First-principles data

[GGA-PBEsol] CoLi3O4 (Cmmm) (remark: not the ground state): volume = 7.9 Å³ per atom
[r²SCAN] In4GeBi2S (I-42m): lowest optical phonon at the zone centre (negative if imaginary) = 32.81 cm⁻¹
[rev-vdW-DF2] InCu4Sr (F-43m): density of states within about 0.2 eV of the Fermi level = 0.444 states/eV per atom
[PBEsol+SOC] NiIrMnMo (Pmmm) (remark: doubtful): magnetic moment = 0.41 μB per atom
[r2SCAN+rVV10] Sn2NbS2Se4 (P3m1): lattice constant a = 3.669 Å, lattice constant c = 18.35 Å, density = 5.513 g/cm³, mean distance to the nearest neighbour = 2.627 Å
[r²SCAN] VRuGe (P-6m2): resistivity times mean free path, ρλ (in the basal plane) = 12.07 10⁻¹⁶ Ω m², resistivity times mean free path, ρλ (along c) = 5.892 10⁻¹⁶ Ω m²
[HSE] Pd (palladium) (Fm-3m), +3.6% [110] uniaxial strain, lateral dimensions fixed: computed band gap = 0.00 eV; vs experiment: unstrained Pd (Fm-3m): band gap = 0 eV (a metal, no gap)
[GGA-PBEsol] NbHfCSi (Pmn21): lowest optical phonon at the zone centre (negative if imaginary) = 96.07 cm⁻¹, electron-phonon coupling constant λ = 0.775, electrons' mean free path at 300 K = 2.222 nm
[HSE] AlCuPtRu (Pmmm): formation energy = -0.47 eV per atom
[N12-SX] Re3Se4Te2 (P-3m1): magnetic moment = 0.33 μB per atom
[r2SCAN+D3(BJ)] ScHBrI (R3m): formation energy = -1.49 eV per atom
[MACE-MPA-0 (machine-learned potential)] Rh9V2Hf (P-3m1), (0001) in-plane biaxial strain of -0.8%: energy relative to the unstrained cell = 3.003 meV/atom, mean in-plane stress, positive in tension = -4.255 GPa
[r²SCAN] RbAgTe (P-6m2): lowest optical phonon at the zone centre (negative if imaginary) = 62.68 cm⁻¹, mean lattice thermal conductivity at 300 K = 1.425 W/(m K), lattice thermal conductivity across the c axis at 300 K = 1.764 W/(m K), lattice thermal conductivity along the c axis at 300 K = 0.746 W/(m K), mean lattice thermal conductivity at 300 K with a single isotope of each element = 1.437 W/(m K)
[HSE] chalcopyrite silver indium telluride, under 1 GPa pressure: volume = 33.4 Å³ per atom; vs experiment: AgInTe2 (I-42d) at ambient pressure: volume = 33.02 Å³/atom (diffraction)
[LDA] ordered In0.6Ga0.2Al0.2P (Cm): electron effective mass = 0.09 electron masses
[r²SCAN] CdRb2O2 (Ibam), keeping the Rb2ZnO2 lattice: static dielectric constant = 9.2
[GGA-PBEsol] RhAgCdH6 (F-43m): static dielectric constant = 30.4
[r²SCAN] Nb2P3 (P-6m2): phonon-limited resistivity at 300 K = 113.0 μΩ cm
[SG4] AlHf2Si2 (Immm), (010) in-plane biaxial strain of +0.8%: density of states within about 0.2 eV of the Fermi level = 0.410 states/eV per atom, energy relative to the unstrained cell = 1.707 meV/atom, mean in-plane stress, positive in tension = 2.068 GPa
[r²SCAN] NiAs-type niobium monosulfide (P63/mmc), uniaxial [1-100] strain of +1% (remark: without LO-TO splitting): highest zone-center phonon = 377 cm⁻¹
[TM] PbBa4O5 (I4): computed smallest direct gap = 2.490 eV
[r2SCAN+SOC] PbO (lead monoxide) (P42/mnm): computed band gap = 0.24 eV; vs experiment: PbO (α-PbO litharge, tetragonal, P4/nmm): band gap = 1.92 eV
[rMS-RPBEl] PtSi2 (Fm-3m): density of states within about 0.2 eV of the Fermi level = 0.252 states/eV per atom
[TM] InNb5 (P4/mmm), (001) in-plane biaxial strain of +3.6%: volume = 19.1 Å³ per atom